Crystal, Space group, Case, Functional, Remark, Result, measured
SrRu2As2, I4/mmm, "(100) surface, 4.2 Å film", DFT (PBEsol), -, density of states within about 0.2 eV of the Fermi level 0.847 states/eV per atom, -
AgSrAs, "P63/mmc, #194", "Pb substitutional on Ag (Pb_Ag), sublattice concentration 1/8", r2SCAN meta-GGA, -, lattice constant a 4.564 Å; lattice constant c 8.592 Å; mean distance from the doped site to its 3 nearest neighbours 2.846 Å; change in volume per atom 3.676 %, -
CdSiCTe, R3m, "(11-20) surface, 5.8 Å film", r2SCAN meta-GGA, -, calculated band gap 0.9 eV, -
Si3C (11-20), "R3m, #160", 6.8 Å thick, DFT-LDA, -, work function 4.8 eV, -
titanium(IV) oxide (TiO2), "Pnma, #62", "(001) face, 4.5 Å thick", r2SCAN meta-GGA, -, ionization energy 6.7 eV, "TiO2 (P42/mnm): ionisation energy 7.57 eV (single crystal, (001) face, UPS work function plus XPS valence-band edge)"
wurtzite mercury(II) telluride (11-20), "P63mc, #186", 6.9 Å thick, DFT (PBEsol), -, mean distance to the nearest neighbour 2.765 Å; distance between the film's outermost nuclei 4.940 Å; shortest distance between two atoms 2.747 Å, -
Ga2CS, "P3m1, #156", "(0001) biaxial strain ε_∥ = +2%, ordered-cell indexing", r2SCAN meta-GGA, -, calculated widest gap near the Fermi level 1.312 eV; calculated gap between filled and empty levels 1.312 eV, -
cubic zinc monoselenide, -, -, Stillinger-Weber (force field), -, highest zone-centre vibration of the computed cell 337.8 cm⁻¹, -
IrPtSi2, P21/m, "(010) surface, 3.5 Å film", PW91, -, calculated band gap 0.0 eV, -
ZnMgF4 (100), "Cmmm, #65", 6.7 Å thick, DFT (PBE), -, mean distance to the nearest neighbour 1.979 Å; distance between the film's outermost nuclei 6.182 Å; shortest distance between two atoms 1.907 Å, -
aluminium nitride (AlN), "F-43m, #216", "(110) face, 7.7 Å thick", PBEsol+D3(BJ), doubtful: it includes the strain energy of another functional's geometry, surface energy 2.9 J/m², -
NiFeMn (110), "I4mm, #107", 5.2 Å thick, DFT (PBEsol), -, mean distance to the nearest neighbour 2.403 Å; distance between the film's outermost nuclei 4.065 Å; shortest distance between two atoms 2.376 Å, -